Computed values

Crystal, Space group, lab value, Method, Density [g/cm³], Mean distance to the nearest neighbour [Å], Lattice constant a [Å], Lattice constant c [Å], Mean distance from Te to its 9 nearest neighbours [Å]
Sc6RuTe2, P-62m, "a = 7.689, c = 3.835 Å (polycrystal, 1.5 K, neutron diffraction)", DFT-r2SCAN, 5.205, 2.854, 7.743, 3.847, 3.057